[DFT-PBEsol] Ta2Pb (#139): bulk modulus = 159 GPa
[DFT-PBEsol] MgPtO3 (#182): bulk modulus = 118 GPa
[DFT (LDA)] Fe2Pd3Ni3 (#47): bulk modulus = 231 GPa
[DFT-r2SCAN] SbNi2GaO6 (#146): bulk modulus = 204 GPa
[DFT-PBEsol] CsRbNiH4 (#119): bulk modulus = 14 GPa
[rigid-ion Morse (force field)] orthorhombic perovskite magnesium titanate (#62): bulk modulus = 186 GPa; vs experiment: MgTiO3 (R-3): bulk modulus = 161 GPa (single crystal, high-pressure single-crystal X-ray diffraction)
[DFT-r2SCAN] Ag6CdIn (P4/mmm): bulk modulus = 94 GPa
[DFT-PBEsol] Ba3Mg3In2Ga (#189): bulk modulus = 29 GPa
[DFT-PBEsol] Sc3Ga2N5 (I-4m2): bulk modulus = 160 GPa
[MACE-MPA-0 (machine-learned potential)] In3Se2S (Immm): bulk modulus = 25 GPa
[r2SCAN+D3(BJ)] lutetium oxyiodide (#129): bulk modulus = 38 GPa
[MACE-MPA-0 (machine-learned potential)] ErSnO (#129): bulk modulus = 68 GPa
[DFT (LDA)] CaTiS3 (Pm-3m): bulk modulus = 87 GPa
[PET-OMat-S (machine-learned potential)] NaScTe2 (R-3m): bulk modulus = 32 GPa
[CHGNet 0.3.0 (machine-learned potential)] aluminum telluride (#44): bulk modulus = 21 GPa
[DFT-PBEsol] AuAg3 (#25): bulk modulus = 131 GPa
[PET-MAD-S 1.6 (machine-learned potential)] calcium orthostannate (#139), pressurized to 16 GPa: bulk modulus = 201 GPa; vs experiment: Ca2SnO4 (orthorhombic Pb2PtO4-type, Pbam): bulk modulus = 125 GPa (300 K, high-pressure synchrotron powder XRD)
[DFT-PBEsol] ZnInPTe (#160): bulk modulus = 59 GPa
[DFT-PBEsol] LiAgGa2Se4 (#82): bulk modulus = 48 GPa
[DFT-PBEsol] Fe2OsB3 (#155): bulk modulus = 327 GPa
[PET-OMAD-S (machine-learned potential)] WPdTe3Se (#156): bulk modulus = 55 GPa
[DFT-r2SCAN] lanthanum lutetium oxide (#74): bulk modulus = 149 GPa
[DFT-HSE06] BaPbHgO2Cl2 (#8): bulk modulus = 31 GPa
[BEEF-vdW] Co7Cu (#225), at the lattice parameters of Pd7Cu: bulk modulus = 16 GPa
[PET-OMAD-S+D3(BJ) (machine-learned potential)] InGa6N7 (#160): bulk modulus = 177 GPa
[DFT-r2SCAN] Mn2Co4AlSn (#166): bulk modulus = 178 GPa
[SevenNet-l3i5 (machine-learned potential)] MgHfNi4 (#216): bulk modulus = 182 GPa
[DFT-PBEsol] KScO2 (#194), pressurized to 10 GPa: bulk modulus = 150 GPa
[DFT-r2SCAN] MnRh2Si (Fm-3m): bulk modulus = 228 GPa
[DFT-HSE06] WCuAl (#74): bulk modulus = 215 GPa
[r2SCAN+D3(BJ)] TaTi2S2Se4 (#8): bulk modulus = 41 GPa
[PET-MAD-S 1.6 (machine-learned potential)] MgScPt2Ga2 (#164): bulk modulus = 112 GPa